Calculated properties

DFT (PBEsol) predicts that La₃Mg (Pm-3m, No. 221) has a lattice constant a of 5.031 Å, a D_calc of 5.750 g cm⁻³, an average nearest-neighbor distance of 3.558 Å and a minimum atomic pair distance r_min of 3.558 Å.

Measurements on ZnS (P63mc) find a = 3.81, c = 6.26 Å (α, 300 K). r2SCAN meta-GGA gives wurtzite ZnS (P6₃mc, No. 186) a lattice constant a of 3.804 Å and a c of 6.242 Å.

DFT (PBE) gives substitutional aluminum on the zinc site (AlZn) (site 3 of 3) in MgZn₅O₆ (P-3m1, No. 164) (x_Al = 20%) a lattice constant a of 2.989 Å and a mean dopant–neighbour distance over the 6 closest atoms of 2.012 Å.

DFT (PBEsol) predicts that BaMnAu₂ (P4/mmm, No. 123) has a lattice constant a of 3.425 Å, a c of 7.440 Å, a D_calc of 11.15 g cm⁻³, an average nearest-neighbor distance of 2.924 Å and a minimum atomic pair distance r_min of 2.771 Å.

DFT (PBEsol) gives BaSrO2 (C2/m) (under -3.6% of biaxial strain in the (11-20) plane ({110} on the underlying cubic axes)) a lattice constant a of 6.278 Å, a cell length b of 3.853 Å and a c of 6.308 Å.

DFT (PBE) predicts that HfZr₂CN₂ (Fmm2, No. 42) has a lattice constant a of 4.608 Å, a cell length b of 4.609 Å, a c of 13.89 Å, a D_calc of 9.029 g cm⁻³, an average nearest-neighbor distance of 2.287 Å and a mean nearest-neighbour (NN) distance of zirconium for a coordination number of 6 of 2.315 Å.

DFT (PBE) gives substitutional tin on the gallium site (SnGa) (site 2 of 3) in Ga₃Al₄As₇ (Cm, No. 8) (1 of 9 replaced) a lattice constant a of 7.095 Å, a cell length b of 4.102 Å, a c of 23.39 Å, a mean dopant–neighbour distance over the 4 closest atoms of 2.670 Å and a ΔV_atom/V_atom of 1.924 %.

DFT (PBEsol) gives substitutional phosphorus on the oxygen site (P(O)) (4-fold site) in Mn₂V₂O₇ (C2/m, No. 12) (1 of 21 replaced) a lattice constant a of 6.325 Å, a cell length b of 8.597 Å, a c of 5.075 Å, an average distance from the dopant site to its nearest neighbor of 2.275 Å and a ΔV_atom/V_atom of 1.957 %.

As measured, Ir2P (Fm-3m) has a = 5.54 Å (anti-fluorite, 298 K) and a density of 16.163 g/cm³ (x-ray). DFT (PBE) predicts that Ir₂P (Fm-3m, No. 225) has a lattice constant a of 5.590 Å, a D_calc of 15.80 g cm⁻³, an average nearest-neighbor distance of 2.420 Å and a minimum atomic pair distance r_min of 2.420 Å.

r2SCAN meta-GGA predicts that substitutional bromine on the selenium site (BrSe) in ordered CaSe₀.₅Te₀.₅ (R3m, No. 160) (x_Br = 14.3%) has a lattice constant a of 4.827 Å, a c of 23.76 Å, a mean dopant–neighbour distance over the 4 closest atoms of 3.080 Å and a ΔV_atom/V_atom of 0.627 %.

DFT (PBEsol) gives substitutional zirconium on the titanium site (ZrTi) in TiAl (P-6m2, No. 187) (1 of 18 replaced) a lattice constant a of 2.855 Å, a c of 4.638 Å, a mean dopant–neighbour distance over the 12 closest atoms of 2.894 Å and a ΔV_atom/V_atom of 0.983 %.

When Na3AsS4 (P-421c) is measured, a = 7.041, c = 7.142 Å (298 K, powder XRD). DFT (PBE) gives Na₃AsS₄ (P-42₁c, No. 114) a lattice constant a of 7.098 Å, a c of 7.210 Å, a D_calc of 2.489 g cm⁻³, an average nearest-neighbor distance of 2.465 Å and a minimum atomic pair distance r_min of 2.204 Å.